Formula & Space group & Case & Method & Remark & Computed smallest direct gap [eV] & experiment \\
\hline
ZnSe & - & (001) plane strained biaxially by -1% & mBJ & - & 2.663 & ZnSe (F-43m): band gap 2.7 eV (p-type) \\
Y2PbTiO6 & R32 & - & PW91 & - & 1.711 & - \\
LiBeAs & P4/nmm & - & PBEsol & - & 1.274 & - \\
SrSnHf2O6 & P4/mmm & - & PBE & - & 3.039 & - \\
PbTiO3 & R3m & uniaxially strained by +2% along [0001], zero transverse strain & PBEsol0 & - & 4.283 & - \\
Li6Se2ClI & P4/mmm & - & GW (G0W0@PBE) & - & 5.308 & - \\
wurtzite AlSb & - & (0001) plane strained biaxially by +2.4% & GW (G0W0@LDA) & - & 0.789 & unstrained AlSb (cubic): smallest direct gap 2.3 eV (4.2 K, at the Γ point) \\
theta-Al2O3 & C2/m & - & HSEsol & - & 6.485 & Al2O3 (α, R-3c): band gap 8.8 eV (300 K) \\
SiGe & Pmm2 & +3% biaxial strain in the (001) plane, other dimensions held & PBE & - & 0.523 & - \\
Al2SeS & P-6m2 & - & r2SCAN+rVV10 & - & 2.679 & - \\
CaLa2TiO6 & P21/c & - & PBE & - & 3.324 & - \\
argutite (GeO2) & - & Pnnm starting model & GW (G0W0@PBEsol) & - & 3.092 & band gap 4.6 eV (rutile) \\
TaO2F & P42/mmc & +3% biaxial strain in (001), no Poisson relaxation & HSE06@PBE & - & 4.152 & unstrained TaO2F (Pm-3m): optical gap 4.1 eV (powder, diffuse reflectance) \\
Ba4HfZr3O12 & Im-3m & +2% biaxial strain in (001), no Poisson relaxation & HSE06@PBE & - & 5.064 & - \\
rhombohedral WS2 & - & (0001) plane strained biaxially by -4.5% & PBE0@PBE & - & 3.401 & unstrained WS2 (3R, R3m): smallest direct gap 2.06 eV (77 K, A exciton transition energy, exciton binding not added) \\
Ga2AlP3 & C222 & (010) plane strained biaxially by +1.5% & PBE & - & 1.581 & - \\
Hf3S4Se2 & Cm & +1% biaxial strain in (010), no Poisson relaxation & PBE+D3(BJ) & - & 0.926 & - \\
rocksalt BaSe & - & (001) plane strained biaxially by +0.75% & HSE06@PBE & - & 2.981 & unstrained BaSe (NaCl type, Fm-3m): smallest direct gap 3.66 eV (single crystal, 2 K, direct gap at X point) \\
Zn2InAl3O8 & Cm & (100) plane strained biaxially by -3% & PBE & - & 2.150 & - \\
HfSnSiGeTe8 & - & sheet & PBE & doubtful: the gap is so narrow that the bands may be crossed or inverted & 0.129 & - \\
MgCdCl4 & - & 2D form, uniaxially strained in-plane by -1%, normal to a shortest lattice vector & HSE06@PBE & - & 5.803 & - \\
In2AuCl3 & P-3m1 & - & r²SCAN & - & 1.533 & - \\
InPS4 & I-4 & +3% [100] uniaxial strain & LDA & - & 2.215 & unstrained InPS4 (I-4): band gap 3.44 eV \\
CdIn2Se2Te2 & C2 & +3% [100] uniaxial strain & HSE06 & - & 1.368 & - \\